First-principles data

formula & symmetry & lab value & method & remark & heat of formation [eV per atom] \\
\hline
MoPt2Se6 & P-3m1 & - & rev-vdW-DF2 & - & -0.34 \\
GaAlAsSb & P3m1 & - & PET-MAD-S 1.6 (machine-learned potential) & - & -0.31 \\
rock-salt NaBr & - & formation enthalpy = -361 kJ/mol (compiled standard enthalpy) & RPBE & doubtful: the reference from which the result counts may be unsound & -1.72 \\
orthorhombic Zr$_{2}$Ag & Cmmm, #65 & - & AM05 & doubtful: it includes the strain energy of another functional's geometry & 0.04 \\
monoclinic PtPdGeSi & Pm, #6 & - & MACE-MPA-0 (machine-learned potential) & - & -0.54 \\
Li2IrOsO6 & R-3 & - & revTPSS & doubtful: it includes the strain energy of another functional's geometry & -1.18 \\
tetragonal LiPSe$_{2}$ & P4/mmm, #123 & - & WC & - & -0.44 \\
BaCaFeNbO6 & F-43m & - & DFT (r2SCAN) & doubtful: it includes the strain energy of another functional's geometry & -2.76 \\
PtNi4Si10 & Immm & - & DFT-PBEsol & doubtful: it includes the strain energy of another functional's geometry & -0.44 \\
orthorhombic ReWSe$_{3}$Te & Imm2, #44 & - & DFT-PBE & doubtful: it includes the strain energy of another functional's geometry & -0.13 \\
cubic VP & Fm-3m, #225 & VP (P63/mmc): formation enthalpy = -255.2 kJ/mol (298 K, relative to red phosphorus) & DFT (r2SCAN) & doubtful & -0.53 \\
trigonal WTaS$_{3}$Se & P3m1, #156 & - & PBE+D3(BJ) & - & -0.95 \\
tetragonal CoAl$_{2}$ & P4/mmm, #123 & - & DFT-PBEsol & - & -0.42 \\
tetragonal NbTi$_{3}$MoN$_{5}$ & I4mm, #107 & - & DFT (LDA) & doubtful: it includes the strain energy of another functional's geometry & -1.69 \\
orthorhombic GaIn$_{4}$Sb$_{3}$N$_{2}$ & Imm2, #44 & - & PBE+D3(BJ) & doubtful: it includes the strain energy of another functional's geometry & 0.11 \\
orthorhombic PdPt$_{3}$Si$_{2}$ & Amm2, #38 & - & DFT-PBEsol & - & -0.72 \\
Ni3Fe & Fm-3m & - & MACE-MPA-0 (machine-learned potential) & - & 0.03 \\
Sn2Ge3SSe4 & Cm & - & DFT (r2SCAN) & - & -0.24 \\
trigonal ZnCd$_{3}$Se$_{2}$Te$_{2}$ & P3m1, #156 & - & DFT-PBEsol & - & -0.39 \\
tetragonal ZnGeAl & P4mm, #99 & - & DFT (r2SCAN) & doubtful: it includes the strain energy of another functional's geometry & 0.26 \\
monoclinic Al$_{8}$Te$_{3}$Se$_{3}$S$_{2}$ & Pm, #6 & - & DFT (LDA) & - & -0.64 \\
Ca2ZrSnO6 & Amm2 & - & SevenNet-l3i5 (machine-learned potential) & - & -2.62 \\
tetragonal MoTiHfN$_{3}$ & I4mm, #107 & - & DFT-PBEsol & - & -1.42 \\
tetragonal PdO & P4$_{2}$/mmc, #131 & formation enthalpy = -26.9 kcal/mol (298 K) & DFT-PBE & - & -0.41 \\
trigonal CdS & P3$_{1}$21, #152 & CdS (P63mc): formation enthalpy = -0.746 eV/atom (298 K) & DFT (LDA) & doubtful & -0.66 \\
trigonal SnVS$_{3}$Se & P3m1, #156 & - & DFT-PBEsol & doubtful: it includes the strain energy of another functional's geometry & -0.54 \\
Hf5SiN8 & F-43m & - & DFT-PBEsol & doubtful: it includes the strain energy of another functional's geometry & -1.59 \\
orthorhombic In$_{3}$AgAu$_{7}$Ni$_{5}$ & Amm2, #38 & - & DFT-PBEsol & - & -0.01 \\
orthorhombic NbTa$_{2}$N$_{3}$ & Ima2, #46 & - & MACE-MPA-0 (machine-learned potential) & - & -1.02 \\
Cd2SbI & P4/mmm & - & PET-MAD-S 1.6 (machine-learned potential) & - & -0.22 \\
trigonal C$_{7}$Si$_{5}$ & P3m1, #156 & - & DFT-PBE & - & 0.43 \\
orthorhombic ordered PbS$_{0.125}$Se$_{0.875}$ & Amm2, #38 & - & DFT-PBE & doubtful: it includes the strain energy of another functional's geometry & -0.55 \\